Calculated properties

formula & symmetry & case & functional & result & measured \\
\hline
Z phase (NbCrN) & - & under -1.2% of biaxial strain in the (001) plane & GGA-PBE & a-axis lattice constant 2.986 angstrom; unit cell dimension c 7.414 angstrom & unstrained NbCrN (P4/nmm): a = 3.029, c = 7.36 Å (powder X-ray diffraction) \\
ordered Al$_{0.75}$Ga$_{0.25}$Sb$_{0.25}$As$_{0.75}$ & R3m, No. 160 & - & GGA-PBEsol & volume 24 Å^3/atom & - \\
CdAlInTe$_4$ & I$\bar{4}$, No. 82 & - & GGA-PBE & bulk modulus B$_0$ 23 GPa & - \\
beta-quartz GeO2 & P6222 & - & GGA-PBEsol & density ρ 3.526 g/cm³; nearest-neighbor distance averaged over all atoms 1.736 angstrom; a-axis lattice constant 5.380 angstrom; unit cell dimension c 5.897 angstrom; mean separation ⟨d⟩ between germanium and its 4 closest neighbors 1.736 angstrom & GeO2 (tetragonal, P42/mnm): density 6.3 g/cm³ \\